Relaxed structures from a DFT study of Co on Ga's site in Ga2O3 (C2/m)

They can include metastable forms and reference structures, such as a clean host or a free molecule. Learned potentials proposed many of the starting structures, and made any amorphous part.

A periodic cell (CoGa31O48, charge +2), relaxed in HSE06 with forces of up to 0.16 eV/Å left:
80
Lattice="7.5168 1.5199 -5.6385 -6.1282 7.5993 -0.0024 4.7396 7.5993 5.6432" pbc="T T T"
O 3.444 6.1 -5.285
Ga 5.326 3.037 -4.602
Ga 5.314 6.062 -4.628
O 7.24 3.031 -4.278
O 1.114 7.612 -4.259
Ga 8.206 4.561 -3.984
Ga 2.09 6.081 -3.989
Ga 2.107 9.123 -3.978
O 4.973 4.572 -3.451
O 4.999 7.715 -3.491
O 4.973 1.518 -3.433
O 2.569 3.032 -2.206
O 2.563 6.091 -2.211
O 8.653 7.611 -2.225
O 2.556 9.124 -2.201
O 2.546 12.157 -2.213
Ga 5.421 4.56 -1.674
Ga -0.687 6.084 -1.665
Ga 5.427 7.607 -1.66
Ga -0.702 9.112 -1.667
Ga 5.421 10.632 -1.655
O 0.293 4.566 -1.366
O 6.406 6.09 -1.404
O 6.438 9.12 -1.423
O 0.276 10.633 -1.364
O 6.413 12.144 -1.41
O 0.297 7.604 -1.316
Ga 2.197 1.527 -1.058
Ga 2.207 4.562 -1.06
Ga 8.333 6.081 -1.05
Ga 2.225 7.593 -1.036
Ga 8.369 9.117 -1.043
Ga 2.195 10.656 -1.034
O 4.085 4.553 -0.367
O 4.097 7.606 -0.372
O 10.233 9.118 -0.362
O 4.086 10.629 -0.376
O 4.091 13.68 -0.362
O -2.021 6.159 -0.307
O -2.025 9.042 -0.302
O 8.171 7.6 0.346
O 8.178 10.642 0.34
O 2.048 3.022 0.364
O 2.034 6.091 0.362
O -3.989 7.598 0.4
O 2.027 9.108 0.357
O 2.037 12.156 0.354
Co -2.184 7.598 0.989
Ga 3.932 9.121 1.042
Ga -2.209 10.655 1.025
Ga 3.934 12.168 1.045
Ga 3.937 15.2 1.039
Ga 3.933 6.073 1.052
O -0.385 7.598 1.327
O 5.863 9.121 1.319
O -0.309 4.564 1.36
O 5.845 6.079 1.363
O -0.31 10.639 1.366
O 5.852 12.159 1.359
Ga 0.697 6.059 1.645
Ga 0.691 9.138 1.64
Ga 6.839 7.595 1.658
Ga 6.847 10.643 1.655
Ga 0.702 12.161 1.658
O 3.579 4.545 2.204
O 3.605 7.6 2.194
O -2.523 9 2.151
O 3.602 10.637 2.191
O 3.595 13.688 2.212
O 1.144 9.099 3.405
O 1.175 12.157 3.435
O 1.153 15.198 3.445
Ga 4.053 7.599 3.972
Ga 4.055 10.637 3.968
Ga -2.086 12.161 3.978
O 5.043 9.116 4.269
O -1.091 13.678 4.282
Ga 0.816 10.627 4.579
Ga 0.809 13.668 4.58
O 2.706 10.645 5.262

A periodic cell (CoGa31O48, charge +2, net moment 2 μB), relaxed in HSE06 with forces of up to 0.17 eV/Å left:
80
Lattice="7.5168 1.5199 -5.6385 -6.1282 7.5993 -0.0024 4.7396 7.5993 5.6432" pbc="T T T"
O 3.44 6.095 -5.292
Ga 5.32 3.042 -4.602
Ga 5.316 6.076 -4.615
O 7.24 3.029 -4.286
O 1.118 7.617 -4.292
Ga 8.214 4.56 -3.991
Ga 2.093 6.086 -3.991
Ga 2.115 9.123 -3.956
O 5.013 7.689 -3.498
O 4.974 1.521 -3.432
O 4.974 4.573 -3.442
O 2.566 3.036 -2.208
O 2.563 6.084 -2.216
O 8.658 7.61 -2.23
O 2.556 9.126 -2.191
O 2.549 12.158 -2.217
Ga 5.426 4.563 -1.662
Ga -0.672 6.093 -1.665
Ga 5.437 7.622 -1.68
Ga -0.674 9.106 -1.663
Ga 5.436 10.615 -1.676
O 0.294 4.562 -1.368
O 6.414 6.092 -1.401
O 0.309 7.599 -1.367
O 6.435 9.118 -1.354
O 0.281 10.64 -1.363
O 6.421 12.142 -1.405
Ga 2.203 1.53 -1.059
Ga 2.207 4.566 -1.056
Ga 8.333 6.082 -1.051
Ga 2.216 7.602 -1.041
Ga 8.337 9.119 -1.037
Ga 2.201 10.642 -1.039
O 4.084 4.55 -0.362
O 4.097 7.6 -0.375
O 10.218 9.12 -0.362
O 4.094 10.634 -0.377
O 4.092 13.684 -0.364
O -2.025 6.149 -0.327
O -2.027 9.048 -0.325
O 2.052 3.024 0.357
O 2.031 6.093 0.363
O -3.991 7.599 0.408
O 8.17 7.594 0.355
O 2.03 9.107 0.372
O 8.175 10.647 0.354
O 2.042 12.157 0.35
Ga 3.923 6.072 1.039
Co -2.181 7.599 0.97
Ga 3.93 9.124 1.036
Ga -2.204 10.64 1.032
Ga 3.933 12.163 1.035
Ga 3.934 15.202 1.035
O -0.382 7.599 1.328
O -0.301 4.553 1.354
O 5.837 6.077 1.359
O 5.84 9.122 1.38
O -0.304 10.647 1.361
O 5.845 12.165 1.359
Ga 0.668 6.076 1.634
Ga 0.667 9.122 1.639
Ga 6.828 7.6 1.656
Ga 6.833 10.644 1.654
Ga 0.705 12.157 1.65
O -2.505 9.025 2.143
O 3.579 4.547 2.208
O 3.6 7.594 2.204
O 3.598 10.641 2.198
O 3.593 13.685 2.207
O 1.147 9.105 3.409
O 1.178 12.159 3.428
O 1.148 15.195 3.441
Ga 4.044 7.594 3.987
Ga 4.05 10.638 3.976
Ga -2.082 12.15 3.982
O 5.038 9.111 4.289
O -1.089 13.675 4.28
Ga 0.819 10.629 4.582
Ga 0.815 13.662 4.58
O 2.703 10.65 5.268

A periodic cell (CoGa31O48, charge +1, net moment 1 μB), relaxed in HSE06:
80
Lattice="7.5168 1.5199 -5.6385 -6.1282 7.5993 -0.0024 4.7396 7.5993 5.6432" pbc="T T T"
O 3.434 6.087 -5.283
Ga 5.32 3.032 -4.594
Ga 5.313 6.064 -4.607
O 7.238 3.023 -4.269
O 1.115 7.608 -4.266
Ga 8.207 4.553 -3.974
Ga 2.086 6.077 -3.978
Ga 2.105 9.117 -3.948
O 4.995 7.688 -3.493
O 4.963 1.514 -3.43
O 4.967 4.565 -3.442
O 2.564 3.034 -2.195
O 2.562 6.083 -2.204
O 8.653 7.603 -2.216
O 2.557 9.12 -2.183
O 2.548 12.152 -2.205
Ga 5.418 4.56 -1.663
Ga -0.683 6.083 -1.667
Ga 5.429 7.615 -1.667
Ga -0.689 9.105 -1.667
Ga 5.424 10.613 -1.665
O 0.286 4.557 -1.365
O 6.402 6.087 -1.405
O 0.295 7.596 -1.353
O 6.424 9.115 -1.38
O 0.271 10.635 -1.365
O 6.405 12.141 -1.404
Ga 2.191 1.526 -1.054
Ga 2.2 4.563 -1.046
Ga 8.321 6.079 -1.046
Ga 2.207 7.597 -1.035
Ga 8.331 9.112 -1.035
Ga 2.189 10.64 -1.033
O 4.082 4.55 -0.356
O 4.093 7.597 -0.367
O 10.216 9.114 -0.356
O 4.087 10.63 -0.369
O 4.086 13.679 -0.357
O -2.029 6.136 -0.318
O -2.031 9.05 -0.313
O 2.043 3.021 0.367
O 2.019 6.084 0.371
O -4.004 7.594 0.408
O 8.163 7.592 0.362
O 2.015 9.105 0.376
O 8.168 10.639 0.359
O 2.032 12.155 0.359
Co -2.193 7.592 0.981
Ga 3.927 9.115 1.05
Ga -2.206 10.644 1.042
Ga 3.93 12.155 1.046
Ga 3.932 15.196 1.044
Ga 3.926 6.075 1.053
O -0.396 7.593 1.345
O -0.305 4.55 1.365
O 5.837 6.073 1.38
O 5.842 9.116 1.38
O -0.307 10.64 1.377
O 5.845 12.156 1.374
Ga 0.671 6.068 1.657
Ga 6.825 7.594 1.67
Ga 0.669 9.119 1.657
Ga 6.832 10.635 1.667
Ga 0.699 12.156 1.665
O -2.52 9.018 2.147
O 3.57 4.545 2.209
O 3.587 7.593 2.203
O 3.585 10.634 2.202
O 3.585 13.678 2.21
O 1.14 9.101 3.422
O 1.173 12.151 3.442
O 1.15 15.192 3.456
Ga 4.034 7.592 3.979
Ga 4.043 10.631 3.975
Ga -2.093 12.153 3.982
O 5.03 9.108 4.284
O -1.1 13.675 4.282
Ga 0.805 10.621 4.589
Ga 0.802 13.659 4.583
O 2.701 10.64 5.275

A periodic cell (CoGa31O48), relaxed in HSE06 with forces of up to 0.18 eV/Å left:
80
Lattice="7.5168 1.5199 -5.6385 -6.1282 7.5993 -0.0024 4.7396 7.5993 5.6432" pbc="T T T"
O 3.426 6.078 -5.284
Ga 5.326 3.043 -4.591
Ga 5.314 6.096 -4.593
O 7.241 3.03 -4.261
O 1.116 7.611 -4.266
Ga 8.214 4.559 -3.973
Ga 2.092 6.083 -3.975
Ga 2.125 9.121 -3.962
O 4.975 7.653 -3.48
O 4.972 1.521 -3.431
O 4.973 4.569 -3.438
O 2.552 3.035 -2.197
O 2.554 6.079 -2.2
O 8.67 7.602 -2.208
O 2.549 9.121 -2.185
O 2.545 12.159 -2.2
Ga 5.425 4.564 -1.66
Ga -0.697 6.085 -1.658
Ga 5.423 7.617 -1.697
Ga -0.696 9.112 -1.657
Ga 5.422 10.617 -1.697
O 0.287 4.561 -1.371
O 6.407 6.091 -1.391
O 0.297 7.598 -1.374
O 6.418 9.117 -1.356
O 0.281 10.639 -1.368
O 6.411 12.141 -1.391
Ga 2.202 1.514 -1.043
Ga 2.2 4.559 -1.039
Ga 8.323 6.085 -1.045
Ga 2.204 7.598 -1.032
Ga 8.328 9.118 -1.043
Ga 2.196 10.64 -1.034
O 4.087 4.549 -0.356
O 4.095 7.598 -0.37
O 10.22 9.118 -0.357
O 4.094 10.637 -0.371
O 4.094 13.681 -0.359
O -2.034 6.12 -0.341
O -2.035 9.07 -0.338
O 2.037 3.034 0.361
O 2.026 6.081 0.37
O -4.046 7.597 0.378
O 8.17 7.597 0.366
O 2.026 9.114 0.374
O 8.172 10.64 0.366
O 2.037 12.16 0.362
Ga 3.926 6.072 1.045
Co -2.219 7.593 0.957
Ga 3.929 9.118 1.04
Ga -2.202 10.616 1.049
Ga 3.936 12.158 1.041
Ga 3.937 15.202 1.049
O -0.294 4.556 1.369
O 5.839 6.073 1.374
O -0.349 7.597 1.375
O 5.839 9.121 1.384
O -0.294 10.639 1.375
O 5.847 12.161 1.376
Ga 0.664 6.092 1.659
Ga 6.823 7.597 1.661
Ga 0.664 9.102 1.661
Ga 6.832 10.638 1.667
Ga 0.701 12.154 1.667
O 3.581 4.545 2.204
O 3.594 7.594 2.201
O -2.54 9.056 2.156
O 3.592 10.639 2.201
O 3.593 13.68 2.207
O 1.153 9.114 3.432
O 1.166 12.158 3.442
O 1.152 15.194 3.437
Ga 4.041 7.595 3.978
Ga 4.042 10.636 3.977
Ga -2.086 12.15 3.977
O 5.031 9.115 4.278
O -1.097 13.674 4.271
Ga 0.809 10.631 4.595
Ga 0.813 13.678 4.598
O 2.705 10.643 5.28

A periodic cell (CoGa31O48, charge -1, net moment 3 μB), relaxed in HSE06:
80
Lattice="7.5168 1.5199 -5.6385 -6.1282 7.5993 -0.0024 4.7396 7.5993 5.6432" pbc="T T T"
O 3.41 6.051 -5.285
Ga 5.331 3.036 -4.598
Ga 5.316 6.09 -4.588
O 7.241 3.038 -4.257
O 1.11 7.598 -4.264
Ga 8.227 4.56 -3.968
Ga 2.094 6.077 -3.973
Ga 2.117 9.118 -3.991
O 4.984 1.517 -3.443
O 4.976 4.54 -3.438
O 4.897 7.505 -3.398
O 2.53 3.044 -2.214
O 2.522 6.074 -2.195
O 8.689 7.594 -2.187
O 2.539 9.114 -2.202
O 2.541 12.166 -2.191
Ga 5.435 4.563 -1.664
Ga -0.713 6.071 -1.658
Ga 5.421 7.588 -1.676
Ga -0.706 9.132 -1.661
Ga 5.423 10.642 -1.683
O 0.29 4.556 -1.382
O 6.426 6.077 -1.35
O 0.272 7.6 -1.373
O 6.409 9.115 -1.374
O 0.303 10.645 -1.378
O 6.423 12.155 -1.36
Ga 2.213 1.512 -1.039
Ga 2.197 4.553 -1.041
Ga 8.331 6.081 -1.034
Ga 2.189 7.597 -1.041
Ga 8.325 9.12 -1.047
Ga 2.207 10.638 -1.047
O 4.095 4.578 -0.367
O -2.051 5.976 -0.396
O 4.089 7.603 -0.356
O 10.229 9.113 -0.36
O -2.05 9.218 -0.403
O 4.096 10.639 -0.355
O 4.101 13.675 -0.363
O -4.152 7.596 0.287
O 2.019 3.062 0.35
O 2.039 6.079 0.36
O 8.174 7.6 0.365
O 2.043 9.128 0.358
O 8.166 10.625 0.365
O 2.042 12.161 0.369
Ga 3.93 6.082 1.036
Co -2.201 7.597 1.042
Ga 3.93 9.119 1.04
Ga -2.204 10.623 1.04
Ga 3.932 12.156 1.045
Ga 3.943 15.198 1.046
O -0.281 4.558 1.389
O 5.843 6.082 1.373
O -0.236 7.598 1.4
O 5.84 9.116 1.37
O -0.283 10.636 1.374
O 5.838 12.158 1.375
Ga 0.707 6.081 1.672
Ga 6.833 7.599 1.663
Ga 0.706 9.116 1.67
Ga 6.825 10.638 1.66
Ga 0.695 12.156 1.663
O 3.588 4.571 2.193
O 3.587 7.601 2.203
O -2.622 9.208 2.235
O 3.586 10.638 2.205
O 3.594 13.678 2.198
O 1.169 9.125 3.449
O 1.147 12.15 3.432
O 1.184 15.195 3.422
Ga 4.053 7.594 3.978
Ga 4.04 10.637 3.983
Ga -2.081 12.148 3.964
O 5.032 9.12 4.249
O -1.096 13.668 4.247
Ga 0.813 10.641 4.604
Ga 0.824 13.681 4.606
O 2.708 10.616 5.285

A periodic cell (CoGa31O48, charge +2), relaxed in DD-RSH-CAM with forces of up to 0.13 eV/Å left:
80
Lattice="7.5168 1.5199 -5.6385 -6.1282 7.5993 -0.0024 4.7396 7.5993 5.6432" pbc="T T T"
O 3.445 6.092 -5.273
Ga 5.331 3.041 -4.609
Ga 5.322 6.077 -4.63
O 7.238 3.035 -4.279
O 1.114 7.608 -4.272
Ga 8.205 4.56 -3.988
Ga 2.083 6.084 -3.993
Ga 2.101 9.121 -3.995
O 5.041 7.664 -3.482
O 5.011 1.518 -3.432
O 5.012 4.57 -3.447
O 2.523 3.035 -2.203
O 2.515 6.088 -2.203
O 8.636 7.607 -2.217
O 2.511 9.12 -2.199
O 2.512 12.159 -2.208
Ga 5.435 4.564 -1.667
Ga -0.697 6.079 -1.654
Ga 5.446 7.614 -1.672
Ga -0.702 9.118 -1.653
Ga 5.445 10.621 -1.671
O 0.287 4.564 -1.357
O 6.414 6.088 -1.38
O 6.433 9.116 -1.358
O 0.281 10.636 -1.352
O 6.417 12.144 -1.392
O 0.292 7.602 -1.317
Ga 2.187 1.52 -1.042
Ga 2.199 4.555 -1.045
Ga 8.335 6.085 -1.039
Ga 2.22 7.595 -1.022
Ga 8.344 9.119 -1.03
Ga 2.2 10.654 -1.028
O 4.08 4.555 -0.38
O -2.045 6.131 -0.351
O 4.094 7.602 -0.385
O 10.22 9.119 -0.371
O 4.088 10.631 -0.39
O 4.091 13.677 -0.375
O -2.047 9.069 -0.349
O 2.051 3.029 0.371
O 2.042 6.091 0.372
O -4.039 7.6 0.383
O 8.186 7.594 0.366
O 2.04 9.113 0.37
O 8.187 10.643 0.365
O 2.051 12.157 0.366
Co -2.213 7.598 0.938
Ga 3.94 6.073 1.035
Ga 3.945 9.124 1.028
Ga -2.2 10.639 1.015
Ga 3.947 12.164 1.031
Ga 3.948 15.198 1.03
O -0.293 4.562 1.345
O 5.851 6.08 1.346
O -0.329 7.604 1.315
O 5.858 9.12 1.339
O -0.292 10.644 1.343
O 5.854 12.161 1.358
Ga 0.678 6.078 1.646
Ga 0.679 9.125 1.645
Ga 6.832 7.599 1.652
Ga 6.834 10.642 1.654
Ga 0.702 12.163 1.657
O 3.623 4.549 2.192
O 3.636 7.6 2.19
O -2.479 9.053 2.155
O 3.634 10.639 2.189
O 3.628 13.684 2.208
O 1.125 9.107 3.418
O 1.134 12.156 3.437
O 1.123 15.196 3.439
Ga 4.055 7.596 3.98
Ga 4.052 10.635 3.974
Ga -2.075 12.151 3.975
O 5.028 9.116 4.282
O -1.102 13.675 4.275
Ga 0.809 10.63 4.595
Ga 0.798 13.671 4.597
O 2.699 10.647 5.258

A periodic cell (CoGa31O48, charge +2, net moment 4 μB), relaxed in DD-RSH-CAM with forces of up to 0.12 eV/Å left:
80
Lattice="7.5168 1.5199 -5.6385 -6.1282 7.5993 -0.0024 4.7396 7.5993 5.6432" pbc="T T T"
O 3.447 6.11 -5.238
Ga 5.331 5.966 -4.703
Ga 5.318 3.022 -4.62
O 7.218 3.054 -4.284
O 1.07 7.598 -4.229
Ga 8.197 4.573 -3.984
Ga 2.059 6.078 -3.987
Ga 2.043 9.128 -3.991
O 4.998 1.503 -3.453
O 5.007 4.549 -3.457
O 5.083 7.593 -3.35
O 2.499 3.055 -2.213
O 2.483 6.119 -2.199
O 8.633 7.601 -2.22
O 2.489 9.082 -2.207
O 2.53 12.143 -2.216
Ga 5.441 4.568 -1.678
Ga -0.804 5.984 -1.674
Ga -0.782 9.225 -1.7
Ga 5.446 10.642 -1.671
O 6.457 6.054 -1.371
Ga 5.556 7.596 -1.448
O 6.461 9.138 -1.415
O 0.289 10.644 -1.382
O 6.418 12.156 -1.38
O 0.27 4.56 -1.348
O 0.216 7.601 -1.279
Ga 2.16 1.54 -1.058
Ga 8.363 9.123 -1.054
Ga 2.204 4.571 -1.049
Ga 8.362 6.061 -1.05
Ga 2.32 7.603 -1
Ga 2.212 10.634 -1.05
O 4.094 4.572 -0.387
O 10.218 9.117 -0.37
O -2.075 9.15 -0.41
O 4.1 10.617 -0.396
O 4.091 13.673 -0.368
O -2.061 6.096 -0.326
O 4.134 7.598 -0.331
O 2.071 9.101 0.346
O 8.187 10.649 0.348
O 2.041 3.055 0.373
O 2.073 6.092 0.354
O -4.103 7.589 0.384
O 8.173 7.592 0.358
O 2.063 12.143 0.363
Co -2.2 7.698 0.941
Ga -2.194 10.681 1.026
Ga 3.942 12.151 1.02
Ga 3.923 15.187 1.011
Ga 3.956 6.07 1.079
O -0.226 7.594 1.149
Ga 3.955 9.129 1.069
O 5.868 9.111 1.344
O -0.279 10.641 1.343
O -0.32 4.589 1.379
O 5.864 6.082 1.362
O 5.844 12.157 1.356
Ga 0.73 6.079 1.636
Ga 0.712 9.128 1.622
Ga 6.833 10.642 1.638
Ga 6.849 7.597 1.684
Ga 0.711 12.157 1.654
O 3.618 4.558 2.205
O 3.624 7.599 2.203
O -2.447 9.089 2.158
O 3.626 10.644 2.187
O 3.615 13.683 2.203
O 1.122 9.105 3.399
O 1.128 12.171 3.448
O 1.125 15.198 3.463
Ga 4.045 7.592 3.976
Ga 4.065 10.623 3.953
Ga -2.079 12.151 3.98
O 5.02 9.111 4.272
O -1.12 13.673 4.296
Ga 0.799 10.62 4.553
Ga 0.763 13.68 4.606
O 2.696 10.635 5.229

A periodic cell (CoGa31O48, charge +1, net moment 5 μB), relaxed in DD-RSH-CAM with forces of up to 0.16 eV/Å left:
80
Lattice="7.5168 1.5199 -5.6385 -6.1282 7.5993 -0.0024 4.7396 7.5993 5.6432" pbc="T T T"
O 3.429 6.078 -5.285
Ga 5.316 3.021 -4.605
Ga 5.316 6.049 -4.615
O 7.227 3.036 -4.275
O 1.102 7.596 -4.283
Ga 8.198 4.559 -3.976
Ga 2.078 6.075 -3.997
Ga 2.061 9.113 -3.97
O 4.999 4.543 -3.458
O 5.023 7.564 -3.456
O 5.002 1.51 -3.442
O 2.51 3.042 -2.184
O 2.497 6.089 -2.212
O 8.635 7.591 -2.204
O 2.526 9.135 -2.199
O 2.528 12.141 -2.205
Ga 5.445 4.562 -1.692
Ga -0.678 6.074 -1.679
Ga 5.424 7.582 -1.671
Ga -0.7 9.119 -1.669
O 0.288 4.553 -1.366
O 6.416 6.074 -1.376
O 6.42 9.094 -1.359
O 0.271 10.638 -1.358
Ga 5.491 10.63 -1.444
O 6.42 12.166 -1.368
O 0.275 7.603 -1.35
Ga 2.183 4.581 -1.06
Ga 2.192 1.521 -1.043
Ga 8.324 6.072 -1.041
Ga 2.194 7.604 -1.046
Ga 8.34 9.1 -1.036
Ga 2.175 10.643 -1.032
O 4.083 4.582 -0.406
O -2.046 6.045 -0.407
O 4.078 7.609 -0.371
O -2.04 9.141 -0.358
O 10.213 9.112 -0.37
O 4.079 13.661 -0.376
O 4.062 10.633 -0.329
O 2.059 3.02 0.397
O 2.035 6.087 0.373
O -4.049 7.627 0.418
O 8.174 7.59 0.373
O 2.034 9.113 0.373
O 8.162 10.632 0.367
O 2.029 12.145 0.369
Ga -2.18 10.74 0.915
Ga 3.927 6.106 1.041
Co -2.181 7.51 0.95
Ga 3.931 15.194 1.035
Ga 3.923 9.116 1.073
Ga 3.916 12.159 1.067
O -0.288 4.553 1.352
O 5.839 6.081 1.361
O -0.331 7.602 1.389
O 5.844 9.123 1.369
O -0.326 10.614 1.376
O 5.843 12.146 1.358
Ga 0.669 12.148 1.646
Ga 0.685 6.07 1.661
Ga 6.823 7.599 1.662
Ga 0.697 9.114 1.659
Ga 6.832 10.636 1.682
O 3.632 4.564 2.176
O 3.613 7.601 2.211
O 3.61 10.637 2.217
O 3.618 13.68 2.195
O -2.451 9.122 2.285
O 1.107 9.104 3.437
O 1.107 12.137 3.419
O 1.107 15.189 3.454
Ga 4.052 7.595 3.989
Ga 4.05 10.631 3.989
Ga -2.098 12.157 3.961
O 5.03 9.113 4.292
O -1.106 13.668 4.274
Ga 0.823 10.628 4.593
Ga 0.799 13.642 4.57
O 2.693 10.628 5.267

A periodic cell (CoGa31O48, charge -1, net moment 3 μB), relaxed in DD-RSH-CAM:
80
Lattice="7.5168 1.5199 -5.6385 -6.1282 7.5993 -0.0024 4.7396 7.5993 5.6432" pbc="T T T"
O 3.416 6.051 -5.273
Ga 5.337 3.035 -4.604
Ga 5.324 6.086 -4.595
O 7.246 3.04 -4.267
O 1.114 7.595 -4.272
Ga 8.222 4.56 -3.972
Ga 2.088 6.076 -3.976
Ga 2.104 9.117 -3.995
O 5.022 1.517 -3.447
O 5.017 4.539 -3.441
O 4.942 7.493 -3.394
O 2.489 3.044 -2.21
O 2.483 6.076 -2.191
O 8.65 7.592 -2.181
O 2.499 9.114 -2.202
O 2.503 12.164 -2.19
Ga 5.441 4.562 -1.662
Ga -0.708 6.069 -1.657
Ga 5.428 7.585 -1.667
Ga -0.701 9.133 -1.66
Ga 5.43 10.646 -1.673
O 0.283 4.555 -1.373
O 0.263 7.6 -1.365
O 6.402 9.116 -1.367
O 0.296 10.645 -1.371
O 6.421 6.074 -1.341
O 6.417 12.159 -1.348
Ga 2.203 1.512 -1.034
Ga 2.19 4.553 -1.035
Ga 8.324 6.078 -1.028
Ga 2.181 7.598 -1.035
Ga 8.317 9.119 -1.039
Ga 2.2 10.638 -1.041
O 4.088 4.58 -0.38
O -2.06 5.967 -0.413
O 4.08 7.602 -0.365
O 10.221 9.112 -0.37
O -2.059 9.228 -0.42
O 4.087 10.639 -0.364
O 4.094 13.675 -0.373
O -4.16 7.597 0.291
O 2.026 3.064 0.36
O 2.049 6.079 0.368
O 8.181 7.599 0.376
O 2.052 9.129 0.368
O 8.173 10.625 0.376
O 2.049 12.16 0.38
Ga 3.939 6.082 1.029
Co -2.195 7.597 1.033
Ga 3.937 9.118 1.034
Ga -2.195 10.627 1.033
Ga 3.94 12.157 1.038
Ga 3.949 15.198 1.039
O -0.273 4.559 1.38
O 5.85 6.081 1.365
O -0.211 7.598 1.399
O 5.847 9.116 1.362
O -0.274 10.636 1.366
O 5.844 12.157 1.367
Ga 0.708 6.078 1.671
Ga 6.827 7.599 1.658
Ga 0.707 9.119 1.67
Ga 6.819 10.637 1.658
Ga 0.69 12.156 1.661
O 3.629 4.573 2.19
O 3.627 7.601 2.199
O -2.577 9.221 2.24
O 3.626 10.638 2.2
O 3.633 13.678 2.194
O 1.106 12.15 3.436
O 1.141 15.196 3.423
O 1.13 9.125 3.456
Ga 4.057 7.595 3.98
Ga 4.045 10.638 3.984
Ga -2.076 12.15 3.967
O 5.023 9.12 4.257
O -1.105 13.67 4.256
Ga 0.805 10.642 4.612
Ga 0.814 13.681 4.611
O 2.701 10.613 5.273

A periodic cell (CoGa31O48, charge +2, net moment 4 μB), relaxed in HSE06:
80
Lattice="7.5168 1.5199 -5.6385 -6.1282 7.5993 -0.0024 4.7396 7.5993 5.6432" pbc="T T T"
O 3.431 6.112 -5.254
Ga 5.316 5.989 -4.692
Ga 5.302 3.017 -4.604
O 7.204 3.051 -4.277
O 1.055 7.596 -4.206
Ga 8.198 4.562 -3.984
Ga 2.06 6.079 -3.988
Ga 2.035 9.123 -3.99
O 4.969 4.555 -3.46
O 4.964 1.501 -3.431
O 4.998 7.601 -3.367
O 2.533 3.056 -2.22
O 2.546 6.116 -2.213
O 8.666 7.601 -2.23
O 2.548 9.096 -2.223
O 2.574 12.146 -2.225
Ga 5.438 4.544 -1.687
Ga -0.725 9.147 -1.672
Ga -0.747 6.057 -1.642
Ga 5.445 10.633 -1.644
Ga 5.515 7.577 -1.494
O 6.464 9.113 -1.479
O 6.455 6.045 -1.39
O 0.304 10.628 -1.388
O 6.423 12.153 -1.392
O 0.286 4.575 -1.349
Ga 2.169 1.54 -1.074
Ga 2.213 4.568 -1.067
Ga 8.361 6.059 -1.054
O 0.226 7.602 -1.136
Ga 8.365 9.113 -1.051
Ga 2.219 10.639 -1.06
Ga 2.265 7.606 -1.031
O 4.103 4.568 -0.382
O 10.22 9.115 -0.361
O -2.074 9.158 -0.394
O 4.107 10.626 -0.377
O 4.093 13.674 -0.361
O -2.059 6.091 -0.31
O 4.113 7.599 -0.336
O 2.079 6.078 0.341
O 8.166 7.594 0.343
O 2.075 9.117 0.336
O 8.17 10.642 0.332
O 2.036 3.049 0.369
O -4.137 7.597 0.353
O 2.055 12.145 0.355
Co -2.26 7.703 0.957
Ga -2.192 10.691 1.002
Ga 3.93 12.158 1.046
Ga 3.91 15.186 1.036
Ga 3.957 6.078 1.072
Ga 3.955 9.128 1.072
O -0.22 7.592 1.151
O 5.869 9.115 1.33
O -0.324 4.586 1.387
O 5.859 6.089 1.366
O -0.284 10.648 1.351
O 5.835 12.157 1.364
Ga 0.778 6.03 1.635
Ga 0.758 9.176 1.622
Ga 6.836 10.645 1.643
Ga 6.855 7.601 1.68
Ga 0.716 12.171 1.656
O 3.589 4.557 2.2
O 3.59 7.601 2.201
O -2.446 9.072 2.163
O 3.585 10.642 2.195
O 3.582 13.686 2.228
O 1.146 9.096 3.392
O 1.155 12.162 3.442
O 1.164 15.196 3.453
Ga 4.04 7.599 3.976
Ga 4.06 10.645 3.958
Ga -2.086 12.154 3.975
O 5.023 9.121 4.256
O -1.116 13.675 4.286
Ga 0.809 10.621 4.553
Ga 0.777 13.678 4.598
O 2.694 10.63 5.24

A periodic cell (CoGa31O48, charge +2, net moment 6 μB), relaxed in HSE06 with forces of up to 0.12 eV/Å left:
80
Lattice="7.5168 1.5199 -5.6385 -6.1282 7.5993 -0.0024 4.7396 7.5993 5.6432" pbc="T T T"
O 3.434 6.109 -5.257
Ga 5.321 5.988 -4.706
Ga 5.302 3.017 -4.599
O 7.203 3.053 -4.279
O 1.06 7.593 -4.224
Ga 8.199 4.563 -3.986
Ga 2.063 6.077 -3.989
Ga 2.03 9.124 -3.99
O 4.968 4.56 -3.463
O 4.971 1.5 -3.424
O 5.066 7.637 -3.389
O 2.535 3.052 -2.221
O 2.534 6.114 -2.212
O 8.676 7.601 -2.225
O 2.545 9.091 -2.225
O 2.57 12.148 -2.226
Ga 5.438 4.55 -1.69
Ga -0.731 9.151 -1.662
Ga -0.744 6.053 -1.644
Ga 5.447 10.638 -1.645
Ga 5.514 7.591 -1.486
O 6.467 9.122 -1.458
O 6.45 6.056 -1.398
O 0.302 10.632 -1.391
O 6.424 12.156 -1.391
O 0.285 4.57 -1.35
Ga 2.174 1.536 -1.071
Ga 2.213 4.566 -1.068
Ga 8.36 6.061 -1.052
O 0.23 7.602 -1.145
Ga 2.22 10.639 -1.063
Ga 2.256 7.604 -1.032
Ga 8.367 9.115 -1.047
O 4.103 4.563 -0.385
O -2.074 9.14 -0.382
O 10.221 9.119 -0.356
O 4.102 10.623 -0.381
O 4.092 13.675 -0.358
O -2.062 6.087 -0.323
O 4.109 7.599 -0.337
O 2.078 6.075 0.343
O 8.166 7.596 0.346
O 2.073 9.118 0.335
O 8.172 10.643 0.337
O 2.036 3.045 0.369
O -4.13 7.59 0.365
O 2.054 12.152 0.353
Co -2.26 7.668 0.99
Ga -2.194 10.683 1
Ga 3.928 12.162 1.046
Ga 3.912 15.187 1.038
Ga 3.952 6.078 1.072
Ga 3.949 9.128 1.069
O -0.219 7.594 1.163
O 5.862 9.114 1.331
O -0.286 10.646 1.349
O -0.323 4.588 1.386
O 5.855 6.092 1.358
O 5.833 12.156 1.362
Ga 0.781 6.032 1.642
Ga 0.76 9.176 1.627
Ga 6.833 10.643 1.642
Ga 6.852 7.603 1.679
Ga 0.709 12.172 1.65
O 3.586 4.554 2.199
O 3.583 7.602 2.205
O -2.458 9.068 2.17
O 3.581 10.643 2.193
O 3.585 13.687 2.229
O 1.148 9.098 3.396
O 1.152 12.161 3.435
O 1.157 15.197 3.451
Ga 4.039 7.598 3.978
Ga 4.061 10.64 3.956
Ga -2.09 12.154 3.975
O 5.027 9.119 4.258
O -1.115 13.674 4.281
Ga 0.807 10.623 4.554
Ga 0.777 13.675 4.587
O 2.696 10.632 5.237
